First-principles data

crystal  space group  case  functional  remark  net magnetic moment [μB/atom]  expt.
Heusler SnCo₂Sc  -  -  r2SCAN+rVV10  -  0.29  saturation moment per atom 0.255 μB (at 4.2 or 5 K)
intermetallic Mg₂NiAu  Fm3̄m  fixed Mg₂NiCu cell  SCAN+rVV10  -  0.00  -
Ni5Al  Cmmm  -4.5% uniaxial strain along [001]  DFT (PBEsol)  -  0.21  -
aluminum nickel phosphide AlNiP  P6̄m2  fixed MgNiP cell  GAM  -  0.00  -
CoSnCl6  R-3  -  SCAN+rVV10  -  0.38  -
Mo3Rh2Co  P-6m2  at 2 GPa  r2SCAN meta-GGA  -  0.16  -
Cu2FeSiSe4  Fmm2  -  r2SCAN meta-GGA  -  0.00  -
IrPdO4  Cmmm  -  PBEsol+SOC  -  0.07  -
ReLi₂Br₄Cl₂  P1̄  -  rVV10  not the ground state  0.33  -
europium platinum silver germanide EuPtAgGe₂  I4̄m2  -  PBEsol+U  not the ground state  1.41  -
intermetallic RhNi₂Co₃  P4/mmm  -  DFT-LDA  -  1.13  -
intermetallic TiAgCo₄  F4̄3m  -  r2SCAN meta-GGA  doubtful  0.95  -
intermetallic W₂Cr₃Fe  Amm2  fixed W₂Cr₃Mo cell  optB88-vdW  -  0.37  -
cerium palladium arsenide CePdAs  P6₃/mmc  -  PBEsol+SOC  -  0.32  -
sodium titanium chromium sulfide Na₂TiCrS₄  P2/m  -  mBEEF  doubtful: the cell isn't fully relaxed  0.50  -
cubic perovskite FeBaO₃  -  -  r2SCAN meta-GGA  -  0.80  saturation moment per atom 0.7 μB (cubic perovskite, powder, in a saturating field, magnetisation)